Crystal; Space group; Case; Functional; Calculated energy band gap [eV]; measured
Cu2ZnCdGa2S6; P1; -; HSEsol; 1.7; -
Cd4HgS2Se3; Cm; -; HLE17; 1.0; -
WCr; -; (001) film, about 13 Å thick ({110} on the underlying cubic axes); DFT-HSE06; 0.0; -
SnSr₂; -; thin (001)-oriented layer, around 10 angstroms thick, outermost strontium swapped out for europium; HISS; 0.5; -
SnSSe; C2/c; nanosheet, 1L nanosheet; DFT (LDA); 1.1; SnSSe (alloy, P-3m1): band gap 1.59 eV (nanostructure, diffuse reflectance)
CuZr₂Hf; P4/mmm; (110) surface plane, thickness t = 6.7 Å; DFT-r2SCAN; 0.0; -
Pt₄Rh₄W; I4/mmm; (001) surface plane, thickness t = 3.9 Å; DFT-PBEsol; 0.0; -
Rb₃HCl₂; P3̄m1; (112̄0) surface plane, thickness t = 9.0 Å; DFT-HSE06; 3.6; -